First-principles data

HgSe (space group P3221, No. 154) / HSE06@PBE / computed bandgap 1.72 eV; vs experiment: HgSe (F-43m): band gap = 0.0 eV (zero-gap material)
Rb2PbO3 (space group Cmcm, No. 63), uniaxial [100] strain of +1.6% / HSE06@PBE / computed bandgap 2.75 eV
InGa3Te4 (space group P3m1, No. 156), same cell size and shape as InGa3Se4 / HSE06 (remark: doubtful: the step to a band edge, which was taken from another method's bands, may not hold here) / computed bandgap 0.45 eV
WS2, 2D sheet, both in-plane lattice constants changed by +1.5% / PBE / computed bandgap 1.45 eV
cubic perovskite CsMgF3 / LAK / computed bandgap 7.98 eV
Li4NCl (space group R-3m, No. 166) / GW (G₀W₀@PBE) / computed bandgap 3.05 eV
RbCd4As3 (space group R-3m), -1% biaxial strain in the (0001) plane / PBE / computed bandgap 0.00 eV
MgCd2Te3 (space group P3m1, No. 156) / PBEsol / computed bandgap 1.04 eV
InGaSeTe (space group R3m, No. 160), +1% biaxial strain parallel to (0001) / B3LYP (remark: doubtful: the step to a band edge, which was taken from another method's bands, may not hold here) / computed bandgap 0.32 eV
CsYHgSe3 (space group Cmcm, No. 63), +1% biaxial strain parallel to (001) / r2SCAN / computed bandgap 1.84 eV; vs experiment: unstrained CsYHgSe3 (Cmcm): band gap = 2.54 eV (single crystal, (001) face, single-crystal optical absorption)
Sn2SSe, 2D sheet, uniaxially strained by -1.2% along a shortest lattice vector / rev-vdW-DF2 / computed bandgap 1.01 eV
In2GaAlAs3P (space group Cm, No. 8), +2.4% biaxial strain in (001), no Poisson relaxation / LDA / computed bandgap 0.16 eV
TiTa2NbRu4 (space group Cmmm), at 4 GPa / PBE / computed bandgap 0.00 eV
Pb2ZrTiO6 (space group Fm-3m, No. 225) / GW (G₀W₀@PBEsol) (remark: doubtful: the step to a band edge, which was taken from another method's bands, may not hold here) / computed bandgap 2.68 eV
InTe, 2D sheet / PBE / computed bandgap 1.34 eV
HfTiN2 (space group P4/mmm, No. 123), uniaxial [110] strain of +1.6% / PBE / computed bandgap 0.00 eV
BaSrHf2O6 (space group P4/mmm) / HSEsol / computed bandgap 5.02 eV
SnGe3S4 (space group Pm) / LAK / computed bandgap 1.29 eV; vs experiment: Ge0.75Sn0.25S (Pnma): band gap = 1.4 eV (nanostructure, diffuse reflectance)
SrAlSiH (space group P3m1) / GW (G₀W₀@PBE) / computed bandgap 1.22 eV; vs experiment: optical gap = 0.63 eV (at an unstated temperature, by optical absorption)
Ta2O5 (space group Pbam, No. 55) / HSE06@PBE / computed bandgap 4.80 eV; vs experiment: Ta2O5 (phase not stated): band gap = 4.1 eV (approximate value)
GePb2O6 (space group C2, No. 5) / HSE06@PBE / computed bandgap 1.28 eV
TaW2 (space group I4/mmm) / PBE+SOC / computed bandgap 0.00 eV
ZrV2N3 (space group I4/mmm) / LDA / computed bandgap 0.00 eV
Mg3AsH3 (space group Pm-3m) / PBE / computed bandgap 1.86 eV
NbAs2 (space group C2/m, No. 12) / HSE06 / computed bandgap 0.00 eV; vs experiment: band gap = 0 eV (a metal, no gap)
LiInSn2O6 (space group R3, No. 146) / PBE+U / computed bandgap 1.93 eV
HfF2Cl2 (space group Cmmm, No. 65) / optB88-vdW / computed bandgap 3.23 eV
CaSnTi2O6 (space group P4/mmm) / LDA (VWN) / computed bandgap 1.59 eV
W2CoAl5 (space group P4/mmm, No. 123) / PBEsol / computed bandgap 0.00 eV
orthorhombic BaPbO3, uniaxial [100] strain of -1.5% / HSE06@PBE / computed bandgap 0.50 eV
Sc2InN3 (space group P-3m1, No. 164), uniaxial [0001] strain of +2% / LDA / computed bandgap 0.82 eV
BaCaF2Cl2 (space group P4mm, No. 99), uniaxial [001] strain of +0.8% / HSE06@PBE / computed bandgap 6.49 eV